Computed values

compound, space group, system, theory, remark, result, measured
NiAsTe, "Pmn21, #31", in the NiAsSe lattice, PBEsol+DMFT, -, maximum long-time d-shell magnetic moment in the paramagnetic phase 0.062 μ_B; largest instantaneous d-electron local moment 0.995 μ_B; quasiparticle mass enhancement 1.124, -
half-Heusler HfRhSb, "F-43m, #216", -, rSCAN, -, volume 20.5 Å³ per atom, -
Fr2Na3I2Br3, "C2/m, #12", -, DD-PBE0, -, computed energy band gap 5.99 eV, -
In4AsPSb2, I-4, +1% uniaxial strain along [001], r2SCAN+D3(BJ)-ATM, -, strain energy per atom 0.447 meV per atom; stress along the uniaxial loading direction (positive for tension) 0.477 GPa, -
Ti2NbRuAl4, "Pmmm, #47", -, DFT-r2SCAN, -, computed energy band gap 0.00 eV, -
Sb2CrO2Se3, I4/mmm, -, DFT-PBEsol, without LO-TO splitting, highest Γ-point phonon frequency 437 cm⁻¹, -
Hf2VMo2, "R-3m, #166", +2.4% axial strain in the [11-20] direction, PET-OMAD-S (machine-learned potential), -, strain energy per atom 2.398 meV per atom; stress along the uniaxial loading direction (positive for tension) 2.033 GPa, -
SrCa2S3, "P-3m1, #164", -, DFT-r2SCAN, -, electron band mass 0.42 m₀, -
Ca3NP, "P63/mmc, #194", -, DFT-r2SCAN, -, volume 21.2 Å³ per atom, Ca3NP (Pm-3m): volume = 21.16 Å³/atom (diffraction)
Sr2MgBN3, "P4/mmm, #123", -, rSCAN, -, volume 15.9 Å³ per atom, -
PbCaS2, R-3m, -, WC, without LO-TO splitting, highest Γ-point phonon frequency 251 cm⁻¹, -
SrCu4As2, "R-3m, #166", -, rev-vdW-DF2, -, ΔHf -0.36 eV per atom, -